## MgZn2Te3 (P3m1)
DFT-r2SCAN results
theoretical E_g (direct): 1.883 eV

## InGaS3 (Cm)
HSE06@PBE results
theoretical band gap: 1.91 eV
measured: InGaS3 (P61): band gap 2.73 eV (imaging spectroscopic ellipsometry)

## In2AlP2Sb (Imm2), (100) surface, 10.5 Å film
DFT-r2SCAN results
EA: 4.18 eV

## MgVPBr (P4/mmm), neutral point defect Vac_P, 32-atom cell, from the pure elements
DFT-PBE results
E_f: 1.83 eV